Simulation summary

LDA run on Pd1 Ta1 (P4/mmm) finished: formation energy = -0.35 eV/atom
r2SCAN-L run on Cs2 O8 Pb1 Se2 (R-3m) finished: electron effective mass = 0.71 m_e
PBEsol run on C1 Ge1 Si6 (P3m1), cell parameters taken from SnSi6C finished: density of states within about 0.2 eV of the Fermi level = 0.108 states/eV per atom
PET-OMAD-S (machine-learned potential) run on In1 Mg1 Zr2 (Fm-3m) finished: formation energy = -0.13 eV/atom
vdW-DF2 run on NiPdP (P-62m) finished: volume = 14.8 Å³/atom
HISS+SOC run on As2 Au1 Ge1 (C2/m) finished: volume = 20.0 Å³/atom
PET-OMAD-S (machine-learned potential) run on Nb2CSi (P63/mmc) finished: shear modulus (Hill average) = 104.5 GPa, Young's modulus (Hill average) = 266.6 GPa, elastic constant C11 = 286.6 GPa, elastic constant C12 = 126.2 GPa, elastic constant C13 = 163.9 GPa, elastic constant C33 = 310.9 GPa
r²SCAN run on Pt2Cu5Ni (I4/mmm), +1% biaxial strain in the (100) plane finished: lattice constant c = 7.440 Å, density = 12.73 g/cm³, mean distance to the nearest neighbour = 2.568 Å, shortest distance from Cu to its first shell of neighbours = 2.568 Å, longest distance from Cu to its first shell of neighbours = 2.617 Å, strain normal to the (100) plane = -0.894 %
BLYP run on Au2 Ca4 P4 Pd1 Pt1 (Imm2) finished: computed band gap = 0.00 eV
MACE-MPA-0 (machine-learned potential) run on NbPd2Zn3 (P4mm) finished: formation energy = -0.33 eV/atom
HSE06 run on Al1 Fe6 Ge1 (P4/mmm) finished: formation energy = -0.14 eV/atom
rSCAN run on Se1 Ti1 Y1 (P4/nmm) finished: magnetic moment = 0.27 μB/atom
MACE-MPA-0 (machine-learned potential) run on blue gold (AuIn2) finished: lowest optical phonon at the zone centre (negative if imaginary) = 105.3 cm⁻¹
HSE06 run on Al3 Mn1 Rh2 (P4/mmm), +3% biaxial (110) strain at constant perpendicular cell length (remark: doubtful: the cells may be in different spin or electronic states, so their differences needn't come from the stated change) finished: spin polarisation near the Fermi level = -28.59 %, largest spin moment on one atom = 4.100 μB, energy relative to the unstrained cell = 14.25 meV/atom, mean in-plane stress, positive in tension = 5.452 GPa
DD-PBE0 run on LuVO4 (I41/amd), on the lattice of BiVO4 finished: computed smallest direct gap = 4.913 eV [experiment: unstrained LuVO4 (I41/amd): band gap 3.79 eV (normal-incidence reflectance maximum)]
EAM (force field) run on Mo1 Pd1 Ti2 (P4/mmm) finished: bulk modulus = 158 GPa
PBEsol run on BiGaO3 (Pcca), -1.2% uniaxial strain along [001] finished: volume = 13.7 Å³/atom
r²SCAN run on ordered Sn0.5Ge0.25Si0.25 (Pmm2), under 1 GPa finished: volume = 27.4 Å³/atom
PET-OMat-S (machine-learned potential) run on Cr1 Mn2 Ni1 (Fm-3m), (001) in-plane biaxial strain of +1.2% (remark: without LO-TO splitting) finished: highest zone-center phonon = 227 cm-1
SevenNet-l3i5 (machine-learned potential) run on Hf3 Ni1 Ru2 (P4/mmm) finished: lowest optical phonon at the zone centre (negative if imaginary) = 40.75 cm⁻¹
PET-OMat-S (machine-learned potential) run on ordered Hf0.75Ti0.25O2 (C2/m), cell parameters taken from Hf3ZrO8 finished: lowest optical phonon at the zone centre (negative if imaginary) = -118.5 cm⁻¹
HSE06 run on AgPt3Cu2Al2 (Fmmm) finished: density of states within about 0.4 eV of the Fermi level = 0.210 states/eV per atom, shear modulus (Hill average) = 72.49 GPa, Young's modulus (Hill average) = 192.1 GPa, highest zone-centre vibration of the computed cell = 278.2 cm⁻¹, Poisson's ratio (Hill average) = 0.325, longitudinal speed of sound in a polycrystal = 4.658 km/s
SevenNet-0 (machine-learned potential) run on FeNiSi8 (Cmmm) finished: lowest optical phonon at the zone centre (negative if imaginary) = -31.39 cm⁻¹
r2SCANh run on ScAl5N6 (P3m1), -1.5% biaxial strain in the (0001) plane finished: computed band gap = 4.07 eV
r²SCAN run on Ca1 Pt2 Y1 (P4/mmm), ε_[001] = -0.75%, uniaxial finished: volume = 21.1 Å³/atom
r2SCAN+rVV10 run on Na2MoBr6 (R-3), -4.5% uniaxial strain along [11-20], other dimensions held (remark: without LO-TO splitting) finished: highest zone-center phonon = 234 cm-1
MACE-MPA-0 (machine-learned potential) run on TiSiO4 (I-4), -1.5% biaxial strain in the (001) plane finished: energy relative to the unstrained cell = 0.666 meV/atom, mean in-plane stress, positive in tension = -0.386 GPa
PET-OMat-S (machine-learned potential) run on Cd1 Cu1 Sb4 Sn2 (I-4) finished: elastic constant C44 = 16.39 GPa, Poisson's ratio (Hill average) = 0.365, longitudinal speed of sound in a polycrystal = 3.173 km/s, transverse speed of sound in a polycrystal = 1.462 km/s, elastic Debye temperature = 152.7 K
r²SCAN run on Mg2InSbO6 (R3) (remark: doubtful) finished: hole mass (harmonic mean over directions) = 2.918 m_e
r²SCAN run on Co1 Mn2 Ni3 (P3m1) finished: lowest optical phonon at the zone centre (negative if imaginary) = 61.18 cm⁻¹
rVV10 run on MoPtS2Se2 (P-6m2) finished: density = 6.864 g/cm³, mean distance to the nearest neighbour = 2.525 Å, lattice constant a = 3.416 Å, lattice constant c = 12.28 Å, mean distance from the Pt site to its 6 nearest neighbours = 2.468 Å
PBEsol run on Cs4KF5 (I4) (remark: without LO-TO splitting) finished: highest zone-center phonon = 190 cm-1